Computed values

Calculations on hexagonal Zr₄AlC₂P (P6̄m2) with PBEsol yield a bulk modulus K of 149 GPa. With MACE-MPA-0 (machine-learned potential), we obtain for tetragonal LaCoAl₅ (P4/mmm) (pressurized to 4.5 GPa) (remark: without LO-TO splitting) a maximum zone-center phonon frequency (no LO-TO splitting) of 388 cm-1. Calculations on trigonal AlGeO₃ (P3̄1m) (pressurized to 5 GPa) with r2SCAN (remark: without LO-TO splitting) yield a maximum zone-center phonon frequency (no LO-TO splitting) of 846 cm-1. Calculations on ScAuO2 (R-3m) (+3% biaxial strain in the (0001) plane) with r2SCAN yield a unit cell dimension a of 3.343 Å, a lattice parameter c of 17.97 Å, a theoretical density of 7.848 g/cm³, a mean nearest-neighbour distance of 2.066 Å, a shortest center-to-vertex distance in the Au coordination polyhedron of 2.037 Å and a longest Au bond length in the first coordination shell of 2.037 Å. Calculations on trigonal Pb₃Hf₂TiO₉ (P3m1) with mBJ yield a theoretical direct band gap of 3.605 eV. With PBEsol, we obtain for orthorhombic Ca₂CuO₃ (Immm) (at the lattice parameters of Sr₂CuO₃) a theoretical energy band gap of 0.00 eV. In the lab, unstrained Ca2CuO3 (Immm) shows a band gap of 1.7 eV (electron spectroscopy). With r²SCAN+D3(BJ), we obtain for tetragonal Ba₃Sc₂S₆ (I4/mmm) a theoretical energy band gap of 1.37 eV. Calculations on trigonal Co₂Ga₃ (P3̄m1) with r2SCAN yield a theoretical energy band gap of 0.00 eV.